First-principles data

compound; symmetry; functional; average volume per atom [Å^3/atom]; measured
MoNbS₄; No. 31; DFT (PBE); 19; -
bcc Fe; No. 229; SevenNet-l3i5 (machine-learned potential); 11; volume 11.84 Å³/atom (diffraction)
Ti2SiO6; C2; rigid-ion Morse (force field); 17; -
SrPbZr2O6; P4mm; MACE-MPA-0+D3(BJ) (machine-learned potential); 15; -
Nb₄LiNa₃O₁₂; No. 5; r2SCAN meta-GGA; 13; -
Si₄Ge₃C; No. 215; GFN1-xTB (tight binding); 19; -
Pt₃Li₂SN₈; No. 166; DFT (PBE); 11; -
ScCsF₄; No. 119; PET-OMAD-S (machine-learned potential); 20; -
PtK₂Si₂; No. 164; DFT (PBE); 38; -
B₆N₃As₂P; No. 157; DFT-LDA; 9; -
Pb3HgSeTe3; Amm2; MACE-MPA-0 (machine-learned potential); 35; -
cubic TiCaO₃; -; DFT (PBE); 12; TiCaO3 (Pnma): volume 11.18 Å³/atom (diffraction)